Task: estimate the rVV10 result for monoclinic TaNb2Te6H3 [Cm, No. 8].
Answer: volume 21 Å³ per atom

Q: What does r2SCAN+D3(BJ)-ATM give for rhombohedral ordered In0.5Ga0.5P [R3m, No. 160]?
A: The volume is 23 Å³ per atom.

Task: estimate the PET-OMat-S (machine-learned potential) result for trigonal Al2NP [P3m1, No. 156] (P = 2.5 GPa).
Answer: volume 15 Å³ per atom

Q: What does DFT-r2SCAN give for monoclinic Be2Si2P3Sb [C2, No. 5]?
A: The volume is 18 Å³ per atom.

Task: estimate the SevenNet-l3i5 (machine-learned potential) result for rhombohedral CdTl4P4S [R3m, No. 160] (P = 0.5 GPa).
Answer: volume 28 Å³ per atom

Q: What does DFT-r2SCAN give for trigonal Sn7Ge4Si [P3m1, No. 156] (biaxial ε_∥ = +0.8%, (0001) plane)?
A: The volume is 30 Å³ per atom.

Q: What does N12 give for monoclinic BeHgS2 [Cm, No. 8]?
A: The volume is 19 Å³ per atom.

Q: What does OFR2 give for rhombohedral MgZn4SeTe4 [R3m, No. 160]?
A: The volume is 28 Å³ per atom.

Task: estimate the DFT-r2SCAN result for CdO [Fm-3m].
Answer: volume 13 Å³ per atom
Experiment gives CdO (Fm-3m) a volume of 12.94 Å³/atom (diffraction).

Q: What does DFT (LDA) give for cubic NaAg3ZrSe4 [P-43m, No. 215] (biaxial ε_∥ = +1%, (111) plane)?
A: The volume is 26 Å³ per atom.

Q: What does DFT-r2SCAN give for BeZnSe2 [P-4m2]?
A: The volume is 20 Å³ per atom.

Task: estimate the DFT-HSE06 result for Be2Sn2PAs3 [C2].
Answer: volume 21 Å³ per atom

Task: estimate the DFT-HSE06 result for cubic Pd3Si [Pm-3m, No. 221].
Answer: volume 14 Å³ per atom

Task: estimate the HSE12 result for tetragonal V3Ta2MoC6 [P4mm, No. 99].
Answer: volume 10 Å³ per atom

Q: What does DFT-r2SCAN give for orthorhombic Pd2Ag2Al [Fmmm, No. 69]?
A: The volume is 16 Å³ per atom.

Task: estimate the DFT-PBEsol result for tetragonal HfTiRh2As2 [P-4m2, No. 115].
Answer: volume 17 Å³ per atom

Task: estimate the DFT-r2SCAN result for full-Heusler MnCo2Al (biaxial ε_∥ = -1.2%, (111) plane).
Answer: volume 11 Å³ per atom

Task: estimate the PET-OMat-S (machine-learned potential) result for tetragonal CsAgMgTe2 [I-4m2, No. 119] (uniaxial strain ∥ [100]: +3%).
Answer: volume 35 Å³ per atom

Task: estimate the PET-MAD-S 1.6 (machine-learned potential) result for rhombohedral MgLaAgAu [R3m, No. 160].
Answer: volume 23 Å³ per atom

Q: What does HISS give for cubic Ir4Mg3In5 [P-43m, No. 215]?
A: The volume is 21 Å³ per atom.

Task: estimate the M06-SX result for hexagonal BaO [P63/mmc, No. 194].
Answer: volume 25 Å³ per atom

Task: estimate the DFT-PBEsol result for TiAl2Si [I-4m2].
Answer: volume 15 Å³ per atom

Q: What does DFT-PBEsol give for hexagonal YAlCO [P63mc, No. 186]?
A: The volume is 13 Å³ per atom.

Task: estimate the DFT-PBEsol result for monoclinic CdHg2ZnTe4 [Cm, No. 8].
Answer: volume 33 Å³ per atom